DFT results

crystal	symmetry	case	theory	volume [Å³ per atom]	expt.
SrHfIrAl	F-43m	-	vdW-DF-C09	18.8	-
zircon LuVO4	-	+1.6% equibiaxial strain in (001)	r²SCAN	13.0	unstrained LuVO4 (I41/amd): volume 12.80 Å³/atom (298 K, diffraction)
AgCdIrH6	F-43m	-	N12	8.9	-
MgCd2O3	Cc	-	GGA-PBEsol	14.5	-
CaGeTe2	R-3m	at 3 GPa	GGA-PBEsol	27.1	-
Sr4Sb2O	I4mm	+2.4% equibiaxial strain in (001)	r²SCAN	31.6	-
Rb2Ba2BiSb	P-4m2	-	r²SCAN	50.6	-
Ru3AgCu2	P4/mmm	-	SG4	13.4	-